HSE06 predicts that CaIrInH6 (calcium iridium indium hydride) in F-43m has a calculated direct band gap of 1.16 eV.

r2SCANh gives O3PbTe in R3m a calculated direct band gap of 2.67 eV and a mass per unit volume of 6.39 g/cm^3. As measured, O3PbTe (tetragonal) has a density of 7.59 g/cm³ (calculated from X-ray cell).

r2SCAN predicts that CaGeTe2 in R-3m (spin-paired calculation) has a calculated direct band gap of 1.79 eV.

HSE06 gives rutile GeO2 in P42/mnm a calculated direct band gap of 3.74 eV. When GeO2 (P42/mnm) is measured, the band gap is 4.68 eV (rutile, 10 K, optical absorption).

HSE06 gives Ge2PbS3 in Ama2 a calculated direct band gap of 1.27 eV.

r2SCAN+rVV10 gives KBaP in Pnma a calculated direct band gap of 1.24 eV.

r2SCAN predicts that KLaS2 (potassium lanthanum sulfide) in R-3m has a calculated direct band gap of 3.26 eV.

HSE06 gives CaZnSn in F-43m a calculated direct band gap of 1.20 eV, a mass per unit volume of 4.53 g/cm^3 and an energy above the lowest-energy combination of other phases of 208 meV/atom.

HSE06 gives stibiotantalite (O4SbTa) a calculated direct band gap of 4.21 eV and a calculated band gap with SOC of 4.16 eV. Experimentally, it has a band gap of 3.7 eV (powder, diffuse reflectance).

r2SCAN+rVV10 gives Li2S3Si in Cmc21 a calculated direct band gap of 3.65 eV.

HSE06 gives AsRuTe in P21/c a calculated direct band gap of 1.85 eV.

HSE06 predicts that K2O6PTa in Pnma has a calculated direct band gap of 5.02 eV.